First-principles data

At the LDA level, Y2Ru2GeSi (space group P4mm) (at 4 GPa) shows a density of states within about 0.2 eV of the Fermi level of 0.714 states/eV per atom. According to PBEsol, BiVO4 (space group Pbcn) has a volume of 13.1 Å³/atom. In experiments on it, the volume is 13.46 Å³/atom (diffraction). At the r2SCAN level, Si<sub>5</sub>C<sub>3</sub>Ge<sub>2</sub> (space group I-4m2, tetragonal) shows a lowest optical phonon at the zone centre (negative if imaginary) of 87.16 cm⁻¹. At the r2SCAN level, Ir<sub>4</sub>Sb<sub>4</sub>TeSe<sub>3</sub> (space group R3, rhombohedral) shows a hole mass (harmonic mean over directions) of 0.374 m_e. According to HSE03, ordered Hf<sub>0.5</sub>Ti<sub>0.5</sub>Nb<sub>4</sub> (space group Cmmm, orthorhombic) (+1.5% biaxial strain in the (010) plane) has a computed band gap of 0.00 eV. According to HSE06, Hg<sub>3</sub>STe<sub>2</sub> (space group Imm2, orthorhombic) (on the lattice of Cd3STe2) has a computed band gap of 0.00 eV. According to PET-MAD-S 1.6 (machine-learned potential), MoRuCu (space group I4mm) (remark: without LO-TO splitting) has a top optical phonon of 245 cm-1. At the PBEsol level, RuCu3Al2 (space group Cmmm) shows a volume of 12.7 Å³/atom. At the r2SCAN level, Sc6Ga2C (space group Fm-3m) shows a longitudinal speed of sound in a polycrystal of 6.225 km/s, a transverse speed of sound in a polycrystal of 3.754 km/s and an elastic Debye temperature of 459.5 K. According to Stillinger-Weber (force field), Cd<sub>2</sub>Zn<sub>2</sub>Se<sub>3</sub>Te (space group Pm, monoclinic) (+4.5% shear strain between [001] and [010]) has an energy relative to the unstrained cell of 5.309 meV/atom and a shear stress of 1.408 GPa. At the HISS+SOC level, copper mercury gallium selenide (CuHg<sub>2</sub>GaSe<sub>4</sub>) (space group I-4, tetragonal) shows a volume of 24.9 Å³/atom. According to HSE06, CdAg5 (space group F-43m) (remark: without LO-TO splitting) has a top optical phonon of 246 cm-1. According to WC, HgAl4Sb4S (space group R3m) has a mean electron mass of 0.10 m_e. According to HSE06, Mn2CoIn (space group F-43m) (-1.5% biaxial strain in the (111) plane) (remark: not the ground state; doubtful) has an energy relative to the unstrained cell of 4.960 meV/atom and a mean in-plane stress, positive in tension of -3.309 GPa. At the r2SCAN level, rubidium lithium tin chloride (RbLiSnCl<sub>6</sub>) (space group P312, trigonal) (at 3 GPa) shows a volume of 26.0 Å³/atom. According to PET-OMat-S (machine-learned potential), BaLa<sub>3</sub>Pd intermetallic (space group Pm-3m, cubic) has a bulk modulus of 31 GPa. At the MACE-MPA-0 (machine-learned potential) level, HfGeAs (space group P4/nmm) shows an energy of formation of -0.69 eV/atom. At the LDA level, BiN<sub>2</sub>F<sub>5</sub> (space group Immm, orthorhombic) (+1.2% shear strain between [010] and [100]) (remark: doubtful: it relaxed to a cell whose proportions differ from the given one's by over 8%) shows a lowest optical phonon at the zone centre (negative if imaginary) of -71.33 cm⁻¹. At the GAM level, Sc3In3Ga2N8 (space group P2/m) (+2.4% biaxial strain in the (010) plane) shows a computed smallest direct gap of 1.315 eV. At the PBEsol level, InGaAl3N5 (space group R3m) (+3% biaxial strain in the (0001) plane) (remark: without LO-TO splitting) shows a top optical phonon of 804 cm-1. According to LDA, Ga<sub>4</sub>AlP<sub>4</sub>Sb (space group Imm2, orthorhombic) (-3% biaxial strain in the (001) plane) has a computed band gap of 0.24 eV. According to GFN1-xTB (tight binding), ordered Ge<sub>0.125</sub>Si<sub>0.875</sub> (space group Pmm2, orthorhombic) (+3% uniaxial strain along [001], other dimensions held) has a computed smallest direct gap of 0.624 eV. At the PET-OMAD-S (machine-learned potential) level, c-BAs shows a volume of 13.6 Å³/atom. Measurements on it find a volume of 13.63 Å³/atom (diffraction). According to HSE06, lead cadmium tin sulfide (Pb<sub>2</sub>CdSn<sub>2</sub>S<sub>5</sub>) (space group R-3m, rhombohedral) has a computed smallest direct gap of 0.652 eV. According to AM05, HfTi2Cr (space group Immm) (remark: doubtful: it includes the strain energy of another functional's geometry) has an energy of formation of 0.05 eV/atom. At the WC level, potassium rubidium thallium oxide (KRbTl<sub>2</sub>O<sub>2</sub>) (space group Cm, monoclinic) (-2.4% biaxial strain in the (010) plane) shows a computed band gap of 1.16 eV. According to r2SCAN, Al4GaN4As (space group Imm2) has a density of states within about 0.2 eV of the Fermi level of 0.099 states/eV per atom. According to r2SCAN, TaTi2 (space group Cmmm) has a density of 8.836 g/cm³, a mean distance to the nearest neighbour of 2.803 Å, a lattice constant a of 4.585 Å, a lattice constant b of 13.62 Å, a lattice constant c of 3.331 Å and a mean distance from the Ti site to its 8 nearest neighbours of 2.829 Å. According to PET-OMat-S (machine-learned potential), sodium cadmium oxide (Na<sub>2</sub>CdO<sub>2</sub>) (space group I4/mmm, tetragonal) has a volume of 16.0 Å³/atom. According to PBEsol, sodium iridium sulfide (NaIrS<sub>2</sub>) (space group P6<sub>3</sub>/mmc, hexagonal) (remark: without LO-TO splitting) has a top optical phonon of 346 cm-1. At the r2SCAN level, 2H-Ge (-3% uniaxial strain along [1-100]) shows a computed band gap of 0.00 eV. According to r2SCAN, cesium lithium zinc telluride (CsLiZnTe<sub>2</sub>) (space group I-4m2, tetragonal) has a lowest optical phonon at the zone centre (negative if imaginary) of 52.76 cm⁻¹, a mean electronic relative permittivity of 5.421, a long-wavelength refractive index (mean over directions) of 2.328 and a birefringence (extraordinary less ordinary index) of -0.200.